First-principles data

Experiment gives TbPo (Fm-3m) a volume of 30.58 Å³/atom (diffraction). We ran DFT (r2SCAN) on TbPo [Fm-3m] and found that its cell volume per atom is 33 A^3/atom.